First-principles data

- As1 Co2 Si1 Y1 (space group I4mm): HSE magnetic moment 0.3 μB per atom
- Fr5CuO2Po (space group P4/mmm): r²SCAN lattice constant a 6.147 Å, lattice constant c 9.733 Å, density 6.409 g/cm³, mean distance to the nearest neighbour 2.770 Å
- As1 Bi1 Se3 (space group R3m), pressurized to 3 GPa: r²SCAN+D3(BJ) change in volume -6.374 %
- Ca4 H1 I1 N2 (space group R-3m): optB88-vdW formation energy -1.3 eV per atom
- Ta4TeSe7 (space group P3m1): r²SCAN (remark: doubtful: it includes the strain energy of another functional's geometry) formation energy -0.8 eV per atom
- Mg2ZnCdPt2O8 (space group Imm2), -0.5% uniaxial strain along [010]: r²SCAN lattice constant a 6.020 Å, lattice constant b 6.197 Å, lattice constant c 8.691 Å, density 7.628 g/cm³, mean distance to the nearest neighbour 2.009 Å, shortest distance from Mg to its first shell of neighbours 2.025 Å
- Ag1 Cu1 In2 S4 (space group I-4): GAM volume 24 Å³ per atom
- Ac1 Ag1 H1 P1 (space group P4/nmm), +2.4% shear, axes [100] and [001]: r²SCAN mean distance to the nearest neighbour 2.625 Å, shortest distance from H to its first shell of neighbours 2.572 Å, longest distance from H to its first shell of neighbours 2.611 Å
- wurtzite BeO (space group P63mc), -1.5% uniaxial strain along [0001]: Tersoff (force field) volume 7 Å³ per atom; vs experiment: unstrained BeO (P63mc): volume = 6.90 Å³/atom (diffraction)
- Al1 Cu2 Te4 Tl1 (space group I-42m): PET-OMAD-S+D3(BJ) (machine-learned potential) formation energy -0.1 eV per atom
- Ba1 Mn1 O6 W1 (space group P312), -2% uniaxial strain parallel to [11-20]: r²SCAN lowest optical phonon at the zone centre (negative if imaginary) 67.68 cm⁻¹
- Co2AlSi (space group Fm-3m), -0.8% biaxial strain in the (110) plane: GGA-PBEsol (remark: without LO-TO splitting) highest zone-center phonon 384 cm⁻¹
- In3GaN3Sb (space group Pmm2): GGA-PBEsol density of states within about 0.2 eV of the Fermi level 0.143 states/eV per atom, shear modulus (Hill average) 35.77 GPa, Young's modulus (Hill average) 95.18 GPa, Poisson's ratio (Hill average) 0.330, longitudinal speed of sound in a polycrystal 4.546 km/s, transverse speed of sound in a polycrystal 2.288 km/s
- Nb2O2IBr3 (space group P1), +3% uniaxial strain along [010], other dimensions held: CHGNet 0.3.0+D3(BJ) (machine-learned potential) (remark: without LO-TO splitting) highest zone-center phonon 394 cm⁻¹
- Ir1 Ni1 P2 Sr1 (space group I-4m2), cell parameters taken from CaIrNiP2: PBEsol+DMFT largest lasting moment of a d shell in the paramagnet 0.126 μB, largest instantaneous moment of a d shell 0.971 μB, mass enhancement of the quasiparticles 1.155
- Cr1 Ru1 Ta1 V1 (space group P4mm): HSEsol volume 14 Å³ per atom